{"compound": "gold(III) chloride", "space_group": "P2_1/c, no. 14", "method": "HSEsol", "formation energy per atom [eV per atom]": -0.31, "observed": "formation enthalpy = -28.1 kcal/mol (298 K)"}
{"compound": "Zr5Ge3", "space_group": "P6_3/mcm, no. 193", "method": "r2SCAN0", "formation energy per atom [eV per atom]": -0.95}
{"compound": "spinel zinc ferrite", "method": "r2SCAN", "formation energy per atom [eV per atom]": -1.65, "observed": "formation enthalpy = -1172 kJ/mol (298 K, Barin's thermochemical tables)"}
{"compound": "antifluorite K2Se", "space_group": "Fm-3m", "method": "r2SCAN", "formation energy per atom [eV per atom]": -1.30, "observed": "formation enthalpy = -1.29 eV/atom (CaF2 structure (C1), 298 K)"}